Q: What does r2SCAN+rVV10 give for monoclinic FeTa<sub>2</sub>S<sub>6</sub> [#12]?
A: The formation energy is -0.9 eV per atom.

Q: What does r²SCAN give for monoclinic Sr<sub>2</sub>RuTaO<sub>6</sub> [#12]?
A: The crystallographic density D<sub>x</sub> is 7.30 g cm⁻³, the energy above the convex hull of competing phases is 15 meV atom⁻¹, the energy of cohesion is 6.24 eV per atom and the electronic DOS g(E<sub>F</sub>) is 0.27 per eV per atom.

Task: estimate the r²SCAN result for orthorhombic CaNi<sub>4</sub>Si [#65].
Answer: shear modulus 72 GPa and Young's modulus (Y) 186 GPa

Q: What does r²SCAN give for the (001) face of tetragonal TaNi<sub>3</sub>Ir<sub>4</sub> [#139]?
A: The surface formation energy is 2.5 J m-2.

Task: estimate the r2SCAN, against HSE06's band edges result for interstitial H in Si2ON2 [Cmc21].
Answer: donor depth below E<sub>c</sub> 2.75 eV, acceptor ionization energy 3.86 eV, deepest defect level measured from the nearest band edge 2.75 eV and E<sub>f</sub>(H_i⁺) at the VBM referenced to H<sub>2</sub>(g) -1.12 eV

Q: What does r²SCAN give for orthorhombic V<sub>5</sub>GeSi<sub>2</sub> [#69]?
A: The formation energy is -0.6 eV per atom.

Q: What does r²SCAN give for tetragonal Eu<sub>2</sub>VO<sub>4</sub> [#139]?
A: The crystallographic density D<sub>x</sub> is 7.75 g cm⁻³, the energy above the convex hull of competing phases is -29 meV atom⁻¹, the energy of cohesion is 6.04 eV per atom and the electronic DOS g(E<sub>F</sub>) is 1.00 per eV per atom.

Q: What does r²SCAN give for a neutral nitrogen vacancy defect (VN) in orthorhombic ordered Hf<sub>0.25</sub>Ti<sub>0.75</sub>N [#65]?
A: The vacancy-induced Δμ<sub>tot</sub> is 0.00 μB.

Task: estimate the r2SCAN+rVV10 result for triclinic OsSb<sub>16</sub>Si<sub>16</sub>Te<sub>47</sub> [#1].
Answer: K<sub>0</sub> 27 GPa

Q: What does r²SCAN give for orthorhombic ErRhGa [#62]?
A: The crystallographic density D<sub>x</sub> is 10.26 g cm⁻³, the energy above the convex hull of competing phases is -49 meV atom⁻¹ and the electronic DOS g(E<sub>F</sub>) is 0.53 per eV per atom.

Q: What does r²SCAN give for tetragonal TiTaCu [#129]?
A: The cell volume per atom is 15 A^3/atom.

Task: estimate the HSE06 result for cubic Si<sub>3</sub>As<sub>4</sub> [#215].
Answer: calculated E<sub>gap</sub> 0.9 eV

Q: What does r²SCAN give for orthorhombic Sc<sub>7</sub>CrHf<sub>16</sub>N<sub>16</sub> [#69] (NM calculation)?
A: The calculated E<sub>gap</sub> is 0.0 eV.

Q: What does r²SCAN give for BaSeO4 [Pnma]?
A: The cell volume per atom is 16 A^3/atom.
In experiments on it, the volume is 15.65 Å³/atom (diffraction).

Q: What does r²SCAN give for orthorhombic KGe<sub>3</sub>As<sub>3</sub> [#55]?
A: The cell volume per atom is 27 A^3/atom.

Task: estimate the r²SCAN result for Zr5N4 [I4/m].
Answer: formation energy -1.8 eV per atom